{"formula": "AuBiCl4", "sg": "No. 12", "xc": "PBE+D3(BJ)", "V/N [Å³/atom]": 28.8}
{"formula": "W2TiVO8", "sg": "No. 71", "case": "(001) in-plane biaxial strain of -2.4%", "xc": "PBE", "remark": "not the ground state", "largest V–ligand distance in the first coordination shell [angstrom]": 1.939, "strain perpendicular to the (001) plane [%]": 0.789}
{"formula": "macedonite (PbTiO3)", "case": "-0.8% strain applied along the [110] axis", "xc": "PBEsol", "lattice parameter a [angstrom]": 3.855, "length of lattice vector c [angstrom]": 4.262, "crystallographic density D_x [g cm⁻³]": 7.945, "mean NN distance [angstrom]": 1.993, "distance from lead to the closest atom in its first coordination shell [angstrom]": 2.499, "largest Pb–ligand distance in the first coordination shell [angstrom]": 2.784, "measured": "unstrained PbTiO3 (P4mm): density 7.9 g/cm³ (single crystal); unstrained PbTiO3 (tetragonal, P4mm): a = 3.902, c = 4.147 Å"}
{"formula": "ordered CuIn0.5Ga0.5Se2", "sg": "No. 82", "case": "+4.5% strain along the [001] axis, no transverse cell relaxation", "xc": "vdW-DF", "strain energy per atom [meV/atom]": 10.27, "stress along the uniaxial loading direction (positive for tension) [GPa]": 2.579}
{"formula": "WCu", "sg": "P4/nmm", "case": "on the lattice of TiCu", "xc": "WC", "average DOS within approximately ±0.2 eV of the Fermi level [states/eV per atom]": 0.666, "mean Fermi velocity ⟨v_F⟩ [10⁵ m/s]": 3.586}
{"formula": "δ-WN", "case": "-1% strain applied along the [1-100] axis", "xc": "PBEsol", "lattice parameter a [angstrom]": 2.827, "length of lattice vector c [angstrom]": 2.888, "crystallographic density D_x [g cm⁻³]": 16.34, "mean NN distance [angstrom]": 2.179, "distance from tungsten to the closest atom in its first coordination shell [angstrom]": 2.179, "largest W–ligand distance in the first coordination shell [angstrom]": 2.185, "measured": "WN (hexagonal, WC type (Bh), P-6m2): a = 2.893, c = 2.826 Å (possibly oxygen-containing); unstrained WN (hexagonal, P-6m2): density 15940 kg/m³"}
{"formula": "hexagonal diamond Si", "sg": "No. 194", "xc": "GFN1-xTB (tight binding)", "V/N [Å³/atom]": 22.0, "measured": "Si (Fd-3m): volume 20.02 Å³/atom (298 K, diffraction)"}
{"formula": "Pb2HfZrO6", "sg": "I4/m", "xc": "PBEsol", "average electron effective mass [m_0]": 0.29}
{"formula": "As2S3", "case": "2D sheet, uniaxial strain of -1% in the sheet plane, transverse to the shortest primitive vector", "xc": "PET-MAD-S 1.6 (machine-learned potential)", "remark": "doubtful: it relaxed to a cell whose proportions differ from the given one's by over 8%", "strain energy per atom [meV/atom]": 0.164, "σ_2D (uniaxial, tensile positive) [N/m]": -0.121}
{"formula": "LaCoPtSi2", "sg": "No. 119", "xc": "PBEsol", "average DOS within approximately ±0.2 eV of the Fermi level [states/eV per atom]": 0.568, "spin polarisation near the Fermi level [%]": 15.54, "largest atomic spin magnetic moment [μB]": 0.834}
{"formula": "YMnBi2", "sg": "No. 139", "case": "under biaxial strain of +4.5% in the (100) plane, other dimensions fixed", "xc": "PBE", "average DOS within approximately ±0.2 eV of the Fermi level [states/eV per atom]": 0.520, "spin polarisation near the Fermi level [%]": -48.48, "largest atomic spin magnetic moment [μB]": 3.991, "strain energy per atom [meV/atom]": 34.80, "average in-plane stress (tensile positive) [GPa]": 4.520}
{"formula": "brannerite-type ZnV2O6", "sg": "C2/m", "case": "-3.6% uniaxial strain along [010]", "xc": "GLLB-SC", "remark": "doubtful", "average electron effective mass [m_0]": 2.76}
{"formula": "CdSnO3", "sg": "No. 155", "case": "under biaxial strain of +3% in the (0001) plane, other dimensions fixed", "xc": "r2SCAN", "remark": "doubtful", "hole conductivity effective mass (directional harmonic mean) [m_0]": 1.533}
{"formula": "CoZnO2", "sg": "P3m1", "case": "P3m1 order with 17% unlike pairs", "xc": "PBE", "V/N [Å³/atom]": 12.2}
{"formula": "Rb4HCl3", "sg": "Imma", "xc": "PET-OMat-S (machine-learned potential)", "V/N [Å³/atom]": 35.8}
{"formula": "CaSrHf2O6", "sg": "P4/mmm", "xc": "SevenNet-0 (machine-learned potential)", "elastic constant C44 [GPa]": 67.72, "VRH Poisson's ratio": 0.272, "aggregate compressional wave velocity V_P [km/s]": 6.464, "speed of sound (shear waves, polycrystal) [km/s]": 3.620, "θ_D from elastic constants [K]": 497.6}
{"formula": "SrMn4CrO7", "sg": "No. 36", "xc": "r2SCAN", "largest atomic spin magnetic moment [μB]": 4.350}
{"formula": "NbRe3", "sg": "Cmmm", "xc": "SevenNet-l3i5 (machine-learned potential)", "formation energy [eV per atom]": -0.05}
{"formula": "SrCdZnAs2", "sg": "No. 156", "case": "(0001) in-plane biaxial strain of +3%", "xc": "r2SCAN+D4", "computed smallest valence-to-conduction band gap at the same k-point [eV]": 0.245}
{"formula": "ordered Ge0.375Si0.625", "sg": "No. 8", "case": "+1.5% strain along the [100] axis, no transverse cell relaxation", "xc": "PBEsol", "average electron effective mass [m_0]": 0.27}
{"formula": "YAlB2N4", "sg": "P3m1", "xc": "PET-OMat-S (machine-learned potential)", "formation energy [eV per atom]": -0.63}
{"formula": "B2 TaRu", "sg": "No. 221", "xc": "PET-OMAD-S (machine-learned potential)", "V/N [Å³/atom]": 15.5, "measured": "volume 16.19 Å³/atom (diffraction)"}
{"formula": "GaS", "case": "2D sheet", "xc": "PET-OMAD-S (machine-learned potential)", "lowest q = 0 optical phonon frequency ν_opt (minus sign if imaginary) [cm^-1]": 66.02}
{"formula": "Ta3W2Ru5", "sg": "No. 10", "case": "(001) in-plane biaxial strain of +1%", "xc": "PBE", "remark": "doubtful", "strain energy per atom [meV/atom]": 3.234}